DFT results

With SevenNet-l3i5 (machine-learned potential), we obtain for Y3InN [Pm-3m] (on the lattice of Y3TiN) a B0 of 78 GPa.
With mBEEF, we obtain for BaOsFeO6 [P-31m, No. 162] a calculated E_gap of 0.00 eV.
Calculations on HfTiNbPb [P4mm, No. 99] with PET-MAD-S 1.6 (machine-learned potential) yield a c44 of 51.88 GPa, a ν (Hill average) of 0.344, a longitudinal sound speed in the polycrystalline material of 3.776 km/s, an aggregate shear-wave velocity VS of 1.841 km/s and a θD from the mean sound velocity of 226.4 K.
Calculations on Pb2Sb2Te3S2 [Cm] with DFT (r2SCAN) yield a formation energy from the elements of -0.28 eV/atom.
With rVV10, we obtain for C4H8N10O8 [P-1, No. 2] (at 1 GPa) a lowest zone-centre optic mode frequency (negative when imaginary) of 52.84 cm-1.
With DFT (r2SCAN), we obtain for Ge4SSe2Te [P2/m] a formation energy from the elements of -0.07 eV/atom.
Calculations on Ta2SnO6 [C2/m, No. 12] (-2.4% biaxial strain in the (001) plane, other dimensions held) with DFT (PBEsol) yield a calculated E_gap of 1.85 eV.
With hybrid DFT (HSE06), we obtain for Ba2Au2Zn [C2/m, No. 12] a volume of 31.2 Å3/atom.
Calculations on Nb5Ir [Cmmm, No. 65] with DFT-LDA (remark: doubtful: it includes the strain energy of another functional's geometry) yield a formation energy from the elements of -0.25 eV/atom.
With DFT (PBEsol), we obtain for Hf3Nb3Ge2Si [P-62m] a D(E) averaged from about 0.2 eV below to about 0.2 eV above EF of 0.582 states/eV per atom.
With LMBJ, we obtain for β-tridymite silica (+3.6% shear strain between [1-100] and [0001]) (remark: doubtful) a hole conductivity effective mass (directional harmonic mean) of 1.947 m₀.
With HSE06+D3, we obtain for CSe2 [P42/mnm] (remark: doubtful: it relaxed to a cell whose proportions differ from the given one's by over 8%) a volume of 35.7 Å3/atom.
With GW (G0W0@r2SCAN), we obtain for C4H10F4SiS2 [P21/c, No. 14] a calculated direct band gap of 8.510 eV.
Calculations on Mn4Ni3Al [Immm, No. 71] with MACE-MPA-0 (machine-learned potential) (remark: doubtful: it relaxed to a cell whose proportions differ from the given one's by over 8%) yield a lowest zone-centre optic mode frequency (negative when imaginary) of 99.40 cm-1.
With DFT (PBEsol), we obtain for Ti3VC2P2 [P-6m2, No. 187] (P-6m2 order with 20% unlike pairs) a longitudinal sound speed in the polycrystalline material of 8.708 km/s, an aggregate shear-wave velocity VS of 4.978 km/s and a θD from the mean sound velocity of 722.8 K.
With TPSS, we obtain for InSb (indium antimonide) [P-6m2, No. 187] a D(E) averaged from about 0.2 eV below to about 0.2 eV above EF of 0.519 states/eV per atom and an average Fermi velocity of 11.02 10⁵ m/s.
With EAM (force field), we obtain for Ti3MoAl2 [P-3m1, No. 164] (+1.5% uniaxial strain along [0001]) a volume of 17.8 Å3/atom.
Calculations on Cs2SnCl5Br [I4mm, No. 107] (on the lattice of Cs2GeCl5Br) with DFT (PBEsol) yield a calculated direct band gap of 2.081 eV.
Calculations on YGa [Cmcm, No. 63] with BEEF-vdW yield a volume of 24.1 Å3/atom. In experiments on it, the volume is 23.79 Å³/atom (diffraction).
Calculations on ZrMoWO8 [Cm] (at 3 GPa) with HSE12s yield a calculated E_gap of 4.66 eV.
With DFT (PBEsol), we obtain for CsCrP2S7 [C2, No. 5] a B0 of 15 GPa.
With DFT (PBEsol), we obtain for Si5Ge2Sn3 [Imm2, No. 44] a D(E) averaged from about 0.2 eV below to about 0.2 eV above EF of 0.049 states/eV per atom.
With hybrid DFT (HSE06), we obtain for NiB2O4 (nickel metaborate) [C2/c, No. 15] (spins parallel) a net magnetization of 0.29 μ_B/atom.
With DFT (r2SCAN), we obtain for MgSn4S5 [I4/m, No. 87] (remark: doubtful: the cell is unstable against strain in DFT) a c11 of 77.04 GPa, a c12 of 16.17 GPa, a c13 of 20.58 GPa, a c33 of 116.1 GPa and a c44 of -63.75 GPa.
Calculations on Ca2LaYAl4Si4 [C2/m, No. 12] with DFT (PBEsol) yield a formation energy from the elements of -0.50 eV/atom.
With DFT (r2SCAN), we obtain for Ti3Ru2Mg3 [P-62m, No. 189] (on the lattice of Ti3Ru2In3) a D(E) averaged from about 0.2 eV below to about 0.2 eV above EF of 0.838 states/eV per atom.
With HSEsol, we obtain for Sr4CaHg [P4/mmm, No. 123] a c33 of 20.95 GPa, a c44 of 10.36 GPa, a ν (Hill average) of 0.288, a longitudinal sound speed in the polycrystalline material of 2.709 km/s, an aggregate shear-wave velocity VS of 1.477 km/s and a θD from the mean sound velocity of 138.6 K.
Calculations on La2Zn3Si [Fmmm, No. 69] with HISS yield a volume of 22.9 Å3/atom.
Calculations on WNi4 [I4/m, No. 87] with DFT (r2SCAN) yield a D(E) averaged from about 0.2 eV below to about 0.2 eV above EF of 0.869 states/eV per atom.
With rev-vdW-DF2, we obtain for LuInCl6 [C2] a calculated E_gap of 3.39 eV.
Calculations on Bi2Se2Te [R3m, No. 160] with GW (G0W0@PBE) yield a calculated direct band gap of 0.703 eV. Experiment gives Bi2Se2Te (alloy, R-3m) a band gap of 0.25 eV (ARPES at 10-80 K).
Calculations on Ba2CoB2O6 [R-3m, No. 166] with DFT (r2SCAN) yield a D(E) averaged from about 0.4 eV below to about 0.4 eV above EF of 0.252 states/eV per atom, a spin polarisation near the Fermi level of -100 % and a largest atomic spin magnetic moment of 2.682 μ_B.